First-principles data

According to r2SCAN+D3(BJ), fcc Kr (Fm-3m) has a V/N of 46 Å³ per atom.
According to SevenNet-0 (machine-learned potential), K2MgH4 (I4/mmm) has a V/N of 16 Å³ per atom. When it is measured, the volume is 15.82 Å³/atom (diffraction).
According to r2SCAN, ordered Cd0.6Zn0.4Se0.6Te0.4 (Cm) (-2.25% uniaxial strain along [100]) has a V/N of 28 Å³ per atom.
According to PBEsol, intermetallic Mg3WPd12 (P4/mmm) (at 3 GPa) has a V/N of 15 Å³ per atom.
According to PET-MAD-S 1.6 (machine-learned potential), the magnesium cadmium zinc telluride MgCd4Zn2Te7 (Imm2) (-2% uniaxial strain along [100]) has a V/N of 33 Å³ per atom.
At the PBEsol level, the titanium chromium antimonide Ti6CrSb2 (Amm2) shows a V/N of 17 Å³ per atom.
At the PBEsol level, ordered Mg0.5Cd0.5CoNiIn (P-4m2) (at 2 GPa) shows a V/N of 14 Å³ per atom.
According to MACE-MPA-0+D3(BJ) (machine-learned potential), the potassium aluminum telluride KAlTe2 (P42/m) (+3% biaxial strain in the (001) plane) has a V/N of 48 Å³ per atom.
According to OFR2, the zirconium silver germanide ZrAgGe (I4/mmm) has a V/N of 18 Å³ per atom.
At the r2SCAN+rVV10 level, intermetallic NbMnRuGa (F-43m) (-3% biaxial strain in the (001) plane) shows a V/N of 14 Å³ per atom.
According to PET-OMat-S (machine-learned potential), intermetallic TbCo4Au (F-43m) has a V/N of 14 Å³ per atom.
At the PBEsol level, HfTi2V2N5 (R3m) shows a V/N of 9 Å³ per atom.
At the WC level, L12 MnPt3 shows a V/N of 15 Å³ per atom. Measurements on MnPt3 (Pm-3m) find a volume of 14.83 Å³/atom (diffraction).
According to HSEsol, MnOs4Co2Pd (I4/mmm) (remark: doubtful: it relaxed to a cell whose proportions differ from the given one's by over 8%) has a V/N of 13 Å³ per atom.
According to SCAN, Na2HI (P4/mmm) has a V/N of 27 Å³ per atom.
At the PBEsol level, intermetallic Ni3In4Sn (P4mm) shows a V/N of 18 Å³ per atom.
At the PBEsol level, the gold germanide Au5Ge (R32) shows a V/N of 17 Å³ per atom.
According to SG4, Pd6Pt (C2/m) has a V/N of 15 Å³ per atom.
At the PBEsol level, ordered CdS0.5Se0.5 (I41/amd) shows a V/N of 21 Å³ per atom.
At the PBEsol level, In4NAs3 (Pmm2) (+1.5% biaxial strain in the (001) plane) shows a V/N of 25 Å³ per atom.
According to rev-vdW-DF2, FeCl2F6 (R-3) has a V/N of 15 Å³ per atom.
According to PBEsol, the calcium iron silicide CaFe2Si2 (I4/mmm) (-2% uniaxial strain along [001]) has a V/N of 15 Å³ per atom.
According to WC, Sr2HfPtO6 (Fm-3m) (at 5 GPa) has a V/N of 13 Å³ per atom.
According to AM05, ordered PbTe0.5S0.5 (P4/mmm) has a V/N of 30 Å³ per atom.
At the r2SCAN level, ZnS (P63mc) (+2.4% uniaxial strain along [11-20]) shows a V/N of 20 Å³ per atom. Measurements on unstrained ZnS (10-layer polytype, P63mc) find a volume of 19.76 Å³/atom (diffraction).
At the PET-OMAD-S (machine-learned potential) level, ordered ZrSi1.5Ge0.5 (Amm2) shows a V/N of 17 Å³ per atom.
At the rVV10 level, Mo4TiSSe9 (P3m1) shows a V/N of 21 Å³ per atom.
At the HSE06 level, intermetallic Ta3CoBi (P21/m) shows a V/N of 18 Å³ per atom.
According to WC, intermetallic VPt (Pm-3m) has a V/N of 15 Å³ per atom. In the lab, VPt (P4/mmm) shows a volume of 14.08 Å³/atom (diffraction).
At the r2SCAN level, ordered GeSe0.25Te0.75 (Cm) (-3.6% biaxial strain in the (001) plane) shows a V/N of 27 Å³ per atom.
At the PET-MAD-S 1.6 (machine-learned potential) level, NaAuTe (P63/mmc) shows a V/N of 27 Å³ per atom. Experiment gives it a volume of 25.54 Å³/atom (diffraction).
According to rVV10, C6H6INO (P21) (at 1 GPa) has a V/N of 11 Å³ per atom.